Simulation summary

formula	symmetry	case	method	remark	result	expt.
Rb<sub>5</sub>CuSb<sub>2</sub> (rubidium copper antimonide)	R-3m	(10-11) slab	HSE06, as a correction to r2SCAN+rVV10	-	HSE06 E<sub>vac</sub> − E<sub>VBM</sub> at the most stable surface 2.03 eV; HSE06 electron affinity 0.65 eV	-
Ag<sub>2</sub>Te<sub>3</sub>O<sub>8</sub>	P2<sub>1</sub>2<sub>1</sub>2<sub>1</sub>	-	r2SCAN	-	volumetric mass density 6.24 g/cm^3; energy of cohesion 3.53 eV/atom	-
Ba<sub>4</sub>InAs<sub>3</sub>Te	Cmmm	-	r2SCAN+rVV10	-	volumetric mass density 5.17 g/cm^3; signed distance to the hull of all other phases (positive above) 76 meV atom⁻¹; energy of cohesion 3.93 eV/atom	-
Mg<sub>7</sub>V<sub>8</sub>O<sub>15</sub> (magnesium vanadium oxide)	Immm	-	HSE06	-	theoretical E<sub>g</sub> 2.9 eV	-
ScCo2P2	I4/mmm	-	r2SCAN	-	magnetic moment per atom 0.0 μB per atom	-
GeTe	I4/mmm	-	PBEsol	-	ΔE<sub>f</sub> 0.0 eV/atom	GeTe (R3m): formation enthalpy -49.5 kJ/mol, or -0.2565 eV/atom (powder, 298 K)
Cu2ThTi2O7	P42212	-	HSE06	-	theoretical direct gap E<sub>g</sub>^dir 1.99 eV; theoretical band gap including spin-orbit coupling 1.99 eV; volumetric mass density 6.29 g/cm^3; signed distance to the hull of all other phases (positive above) 46 meV atom⁻¹	-
ScWC2	Fd-3m	pH: 0	a Pourbaix diagram (r2SCAN, with tabulated energies of ions and oxides)	-	energy above the Pourbaix hull at pH = 0 and E = 0 V 1.57 eV/atom; fraction of atoms, not counting oxygen and hydrogen, that pass into solution or the gas phase at pH 0 and a potential of 0 V 75 %; volume of O-bearing solid corrosion products normalized to the volume of material consumed (pH 0, 0 V) 1.1	-
Ba4Ag3Si20	R3c	-	r2SCAN	-	ΔE<sub>f</sub> -0.2 eV/atom	-
Ag<sub>2</sub>HgSiTe<sub>3</sub>Se	Cm	-	r2SCAN+rVV10	-	modulus of elasticity in shear 11 GPa; Young's modulus E 31 GPa	-
Nd5NiBi2	Pbam	-	r2SCAN	4f moments left out; the magnetic order is undecided	site magnetic moment (max.) 0.13 Bohr magnetons; magnetisation μ<sub>0M</sub> 0.02 T; magnitude of the spin polarisation of the Fermi-level density of states 24 %; energy by which FM order is favored over the best competing order 2 meV per magnetic atom	-
Pd<sub>3</sub>Pt<sub>3</sub>BeTe<sub>2</sub> (palladium platinum beryllium telluride)	P-62m	-	r2SCAN	-	signed distance to the hull of all other phases (positive above) 107 meV atom⁻¹; D(E<sub>F</sub>) 0.49 per eV per atom	-